{"compound": "zirconium silicon telluride (ZrSiTe)", "system": "freestanding sheet, ε = +3% along the shortest lattice translation, zero transverse strain", "method": "r2SCAN", "σ2D (uniaxial, tensile positive) [N/m]": 5.205}
{"compound": "Cu2 S2 Se2 Ti1 Zn1", "space_group": "Ama2", "method": "optPBE-vdW", "remark": "doubtful: it includes the strain energy of another functional's geometry", "formation energy per atom [eV/atom]": -0.66}
{"compound": "Ge1 O6 Si1 Sn1", "space_group": "P1", "system": "(010) plane strained biaxially by +0.8%", "method": "WC", "remark": "doubtful", "harmonic average of the effective mass of holes over crystal directions [m0]": 3.965}
{"compound": "Al1 Ga4 N1 Sb4", "space_group": "R3m", "method": "r2SCAN+SOC", "density of states within about 0.2 eV of the Fermi energy [states/eV per atom]": 0.094}
{"compound": "Fe1 Pt3", "space_group": "R3̄m", "method": "PBEsol", "V/N [Å³/atom]": 14.3, "lab value": "Fe1 Pt3 (Pm-3m): volume 14.42 Å³/atom (diffraction)"}
{"compound": "Al1 Ca2 O6 Ta1", "space_group": "Fm3̄m", "method": "WC", "harmonic average of the effective mass of holes over crystal directions [m0]": 1.132}
{"compound": "NaLiTa2O6", "space_group": "R3", "system": "R3 order with 46% unlike pairs", "method": "r2SCAN", "remark": "doubtful: two programs disagree under PBEsol", "relative energy taking the R3 atomic ordering with 100% unlike-species pairs as zero [meV per atom]": 28.57}
{"compound": "Pb1 Rh6 Sn1", "space_group": "C2/m", "system": "chemically ordered, Cmmm", "method": "PET-OMAD-S (machine-learned potential)", "V/N [Å³/atom]": 15.1}
{"compound": "C2 Nb3 P2 Sc1", "space_group": "P3m1", "system": "uniaxial strain ∥ [11̄00]: +0.5%", "method": "PBEsol", "density of states within about 0.2 eV of the Fermi energy [states/eV per atom]": 0.230, "strain-induced change in total energy [meV per atom]": 0.300, "applied uniaxial stress (σ > 0 for tension) [GPa]": 1.418}
{"compound": "Ag1 Pb1 Sm1", "space_group": "P6₃mc", "system": "[11̄00]–[0001] shear strain: +1.5%", "method": "PBEsol", "remark": "doubtful", "density of states within about 0.2 eV of the Fermi energy [states/eV per atom]": 3.399}
{"compound": "Ge2 Mn1 Ni1 Sr1", "space_group": "C2", "method": "r2SCAN", "net magnetization [μB/atom]": 0.78}
{"compound": "Ba2 O1 Pb2 Sb2", "space_group": "I4/mmm", "method": "r2SCAN", "V/N [Å³/atom]": 32.3}